Calculated properties

| formula | space group | case | method | remark | result | experimental value |
|---|---|---|---|---|---|---|
| PtRh(101) surface | P4/mmm | 6.8 Å thick film | DFT (PBE) | - | average nearest-neighbor distance 2.719 angstrom; geometric slab thickness excluding atomic radii 4.507 angstrom; shortest interatomic distance 2.702 angstrom | - |
| NaCuSe | P4/nmm | (100) surface, 6.0 Å film | DFT (r2SCAN) | - | average nearest-neighbor distance 2.546 angstrom; geometric slab thickness excluding atomic radii 4.472 angstrom; shortest interatomic distance 2.394 angstrom | - |
| ordered Sc0.5In0.5N | - | thin (010)-oriented layer, thickness: approx. 9 Å | DFT (PBEsol) | - | ionization potential 4.2 eV | - |
| Co3Si5Zn | P3m1 | - | DFT (PBE) | - | mean density of states in a window of roughly ±0.4 eV centred on EF 0.490 states/eV per atom | - |
| β-silicon nitride(0001) surface | - | 4.4 Å thick film | PBE0@PBE | - | calculated direct band gap 3.500 eV | bulk Si3N4 (c (cubic), Fd-3m): band gap 4.8 eV |
| Ag3Hg(111) surface | Pm-3m | 4.7 Å thick film | DFT (LDA) | - | surface energy per unit area 0.9 J m-2 | - |
| rock-salt ScSb | Fm-3m | (001) surface, 11.5 Å film | DFT (PBEsol) | - | electron work function 4.3 eV | - |
| ThCr2Si2-type As2BaPd2(100) surface | - | 6.8 Å thick film | DFT (r2SCAN) | doubtful: it includes the strain energy of another functional's geometry | surface energy per unit area 0.8 J m-2 | - |
| orthorhombic tridymite (silica) | C2221 | (110)-oriented surface, 13.0 Å thick film | HSE06@PBE | - | ionization potential 7.8 eV | SiO2 (amorphous): ionisation energy 9.4 eV |
| Ba2HfO9SrTi2 | Cmmm | - | DFT (PBEsol) | - | electron band mass 0.63 m₀ | - |
| Al2Cu | P2/m | (001) surface, 13.2 Å film | PET-OMat-S (machine-learned potential) | - | surface energy per unit area 0.9 J m-2 | - |
| strontium hexaboride (SrB6) | Pm-3m | - | DFT (LDA) | - | calculated bandgap 0.0 eV | band gap 1.0 eV (cubic hexaboride (CaB6 type), 20 K, ARPES) |
| ordered Cs0.25K0.75F | Pm-3m | - | B3LYP | - | calculated bandgap 7.2 eV | - |
| AgCa | Cmcm | - | DFT (PBE) | - | formation energy per atom -0.3 eV/atom | formation enthalpy -56 kJ/mol, or -0.2902 eV/atom (alpha-TlI type, solution calorimetry) |
| rocksalt yttrium antimonide(001) surface | Fm-3m | 12.2 Å thick film | DFT (PBEsol) | - | electron work function 4.2 eV | - |
| Hg2ZnTe3 | P1 | Bi substituting for Te (site 5 of 6), 1 in 12 | MACE-MPA-0 (machine-learned potential) | - | energy of substitution 1.0 eV | - |
| rhombohedral antimony selenide | - | neutral interstitial Li atom (Li_i), supercell of 35 atoms, under selenium-rich conditions | SevenNet-l3i5 (machine-learned potential) | doubtful: it includes the strain energy of another functional's geometry | formation enthalpy -1.2 eV | - |
| cubic aluminum arsenide(110) surface | - | 18.1 Å thick film | DFT (PBEsol) | - | electron affinity 4.5 eV | AlAs (F-43m): electron affinity 3.5 eV (300 K) |
| Al5As5InP | Cm | - | DFT (PBEsol) | doubtful: it includes the strain energy of another functional's geometry | ΔE_mix vs. Cm In6As5P and Cm Al6As5P 5.086 meV atom⁻¹ | - |
| ordered In0.25Sc0.75N | Pmm2 | Mg replacing Sc (MgSc) (site 3 of 3), biaxially strained by +2% in the (001) plane ({10-10} in parent hexagonal indices), 1 out of 12 replaced | MACE-MPA-0 (machine-learned potential) | - | energy of substitution 2.5 eV | - |
| wurtzite aluminum phosphide(10-10) surface | - | 16.8 Å thick film | PET-OMat-S (machine-learned potential) | - | surface energy per unit area 0.8 J m-2 | - |
| brucite MgH2O2 | P-3m1 | sheet, 1 layer | HSE06@PBE | - | ionization potential 6.0 eV | - |
| α-molybdenum digermanide(001) surface | - | 12.8 Å thick film | rev-vdW-DF2 | doubtful: it includes the strain energy of another functional's geometry | surface energy per unit area 2.4 J m-2 | - |
| FeCo2Pt3 | P4/mmm | (110) surface, 5.6 Å film | DFT (PBEsol) | - | mean density of states in a window of roughly ±0.2 eV centred on EF 1.392 states/eV per atom; DOS spin polarization near EF -62.30 %; max. atomic spin moment ms 3.160 μB | - |
| arsenic telluride (As2Te3) | C2/m | atomically thin sheet, layer count 2 | PBEsol+D3 | - | electron affinity 4.2 eV | - |
| cobalt (Co) | Fm-3m | (001)-oriented surface, 15.7 Å thick film | DFT (PBEsol) | - | mean density of states in a window of roughly ±0.2 eV centred on EF 1.148 states/eV per atom; DOS spin polarization near EF -74.22 %; max. atomic spin moment ms 1.844 μB | - |
| Si2WZr(010) surface | Pmc21 | 14.9 Å thick film | optB88-vdW | - | mean density of states in a window of roughly ±0.2 eV centred on EF 0.590 states/eV per atom | - |
| stannite Cu2CdSnSe4 | I-42m | Sb substituting for Sn, 1 in 4 | DFT (PBEsol) | - | lattice parameter along the a axis 5.823 angstrom; c-axis lattice parameter 11.42 angstrom; mean dopant-site bond length (CN = 4) 2.670 angstrom; volume change per atom 0.616 % | - |
| SiGeN2O | P21 | (100) surface, 19.3 Å film | HSE06@PBE | - | calculated direct band gap 4.410 eV | - |
| BiIn2 | P63/mmc | neutral Bi-on-In antisite (BiIn) (14-fold site), supercell of 36 atoms, under indium-rich conditions | DFT (LDA) | - | formation enthalpy 0.1 eV | - |
| SSeSn | P21/m | - | PBE+D3(BJ) | - | electron band mass 0.30 m₀ | - |
| C2GaV | R3m | neutral vacant Ga site (Va_Ga), vs. pure elements, 28 atoms/cell | DFT (PBEsol) | - | formation enthalpy 5.8 eV | - |